Calculated properties

| Compound | Symmetry | Case | Theory | Remark | Result | expt. |
|---|---|---|---|---|---|---|
| Ti$_3$Al$_5$ | Pmmm | biaxial ε$_∥$ = +3%, (010) plane | PW91 | - | density of states within about 0.2 eV of the Fermi level 0.654 states/eV per atom | - |
| Pb$_2$TiNbO$_6$ | P4/mmm | - | PBEsol | - | density of states within about 0.2 eV of the Fermi level 0.250 states/eV per atom; largest spin moment on one atom 0.000 μB | - |
| BaTaNb$_2$O$_6$ | Cm | - | PBEsol | - | density of states within about 0.2 eV of the Fermi level 0.323 states/eV per atom | - |
| CuPbAs | P4$_2$/mmc | - | optB88-vdW | - | density of states within about 0.2 eV of the Fermi level 0.212 states/eV per atom | - |
| SnReS$_4$ | P$\bar{6}$m2 | - | LAK | - | density of states within about 0.2 eV of the Fermi level 0.320 states/eV per atom | - |
| TaMoSTe$_3$ | P3m1 | - | optB88-vdW | - | density of states within about 0.2 eV of the Fermi level 0.587 states/eV per atom | - |
| Ga$_2$AlN$_2$Sb | P3m1 | - | r2SCAN | doubtful | density of states within about 0.2 eV of the Fermi level 0.223 states/eV per atom | - |
| W$_7$Nb | P$\bar{4}$m2 | -0.8% [100] uniaxial strain | LAK | doubtful | density of states within about 0.2 eV of the Fermi level 0.455 states/eV per atom | - |
| LaRu2As2 | I4/mmm | - | PW91 | - | density of states within about 0.2 eV of the Fermi level 0.503 states/eV per atom | - |
| PbSnNb$_2$O$_6$ | P4/mmm | biaxial ε$_∥$ = +2.4%, (100) plane | LAK | - | density of states within about 0.2 eV of the Fermi level 0.432 states/eV per atom | - |
| NbCrCN | P3m1 | ε$_{biax}$ = +3% in the (11$\bar{2}$0) plane, all other strains zero | r2SCAN | - | density of states within about 0.2 eV of the Fermi level 0.161 states/eV per atom; energy relative to the unstrained cell 41.17 meV/atom; mean in-plane stress, positive in tension 21.53 GPa | - |
| Fe$_2$OS | P$\bar{6}$m2 | under an applied pressure of 10 GPa | AM05 | - | density of states within about 0.2 eV of the Fermi level 1.083 states/eV per atom; spin polarisation near the Fermi level -63.77 %; largest spin moment on one atom 1.326 μB | - |
| HfNbTi2Si4 | Pmm2 | at 12 GPa | PBE | - | density of states within about 0.2 eV of the Fermi level 0.543 states/eV per atom | - |
| WTaSe$_3$Te | P3m1 | - | PBE+D3(BJ) | - | density of states within about 0.2 eV of the Fermi level 0.467 states/eV per atom | - |
| InGa2AlSe6 | R3 | +2.4% biaxial strain in the (0001) plane, other dimensions held | PBEsol | doubtful | density of states within about 0.2 eV of the Fermi level 0.019 states/eV per atom | - |
| A15 V$_3$Pb | - | - | LDA | - | density of states within about 0.2 eV of the Fermi level 1.325 states/eV per atom | - |
| Mn3Ge | Pm-3n | +1% uniaxial strain along [001] | PBEsol | - | density of states within about 0.2 eV of the Fermi level 1.427 states/eV per atom; spin polarisation near the Fermi level 40.94 %; largest spin moment on one atom 0.833 μB; energy relative to the unstrained cell 0.923 meV/atom; uniaxial stress, positive in tension 2.478 GPa | Mn3Ge (P63/mmc): ordered moment 2.2 μB (for Mn, give or take 0.1, at 10 K, by polarised neutron diffraction, on a single crystal) |
| TiSnTe$_4$ | P2/m | constrained to the ZrSnTe$_4$ lattice | LDA | - | density of states within about 0.2 eV of the Fermi level 0.564 states/eV per atom | - |
| MoCo$_2$Al | Fm$\bar{3}$m | +1.5% [001] uniaxial strain | r2SCAN | - | density of states within about 0.2 eV of the Fermi level 0.554 states/eV per atom; mean Fermi velocity 3.162 10⁵ m/s; spin polarisation near the Fermi level 92.03 %; largest spin moment on one atom 1.320 μB | - |
| Hf$_2$W$_2$C$_3$ | R$\bar{3}$m | +0.5% [0001] uniaxial strain | PBE | - | density of states within about 0.2 eV of the Fermi level 0.483 states/eV per atom; energy relative to the unstrained cell 0.307 meV/atom; uniaxial stress, positive in tension 1.520 GPa | - |
| MoIr$_9$ | P$\bar{6}$m2 | - | PBE | - | density of states within about 0.2 eV of the Fermi level 1.049 states/eV per atom | - |
| MoAg | Cmmm | - | r2SCAN | - | density of states within about 0.2 eV of the Fermi level 0.652 states/eV per atom; mean Fermi velocity 5.975 10⁵ m/s | - |
| WTiSSe$_3$ | P3m1 | - | GFN1-xTB (tight binding) | - | density of states within about 0.2 eV of the Fermi level 0.263 states/eV per atom; shear modulus (Hill average) 16.52 GPa; Young's modulus (Hill average) 44.86 GPa; elastic constant C11 132.3 GPa; elastic constant C12 34.65 GPa; elastic constant C13 19.97 GPa | - |
| AgCu$_2$In | P4/mmm | - | PBEsol+D3 | - | density of states within about 0.2 eV of the Fermi level 0.283 states/eV per atom | - |
| cubic Laves phase Au$_2$Na | - | - | PBEsol | - | density of states within about 0.2 eV of the Fermi level 0.232 states/eV per atom | - |
| Si$_7$C | P3m1 | - | TPSS | - | density of states within about 0.2 eV of the Fermi level 0.082 states/eV per atom | - |
| B2 TiNi | Pm-3m | at 9 GPa | TPSS | - | density of states within about 0.2 eV of the Fermi level 1.320 states/eV per atom; mean Fermi velocity 3.590 10⁵ m/s | - |
| PtSe | Fm$\bar{3}$m | - | r2SCAN | - | density of states within about 0.2 eV of the Fermi level 0.486 states/eV per atom; mean Fermi velocity 11.54 10⁵ m/s; shear modulus (Hill average) 38.47 GPa; Young's modulus (Hill average) 106.1 GPa; elastic constant C11 276.7 GPa; elastic constant C12 81.35 GPa | - |
| Ge$_2$SiC | Pmm2 | - | r2SCAN | - | density of states within about 0.2 eV of the Fermi level 0.202 states/eV per atom; mean Fermi velocity 9.549 10⁵ m/s | - |
| Pd$_2$GeSi$_2$ | I4/mmm | - | r2SCAN | - | density of states within about 0.2 eV of the Fermi level 0.310 states/eV per atom | - |
| CdSnP2 | R3m | -0.75% uniaxial strain along [0001] | PBEsol | - | density of states within about 0.2 eV of the Fermi level 0.135 states/eV per atom; energy relative to the unstrained cell 0.406 meV/atom; uniaxial stress, positive in tension -0.669 GPa | - |
| HgGaO$_2$ | P4mm | - | LDA | - | density of states within about 0.2 eV of the Fermi level 0.372 states/eV per atom; mean Fermi velocity 4.201 10⁵ m/s | - |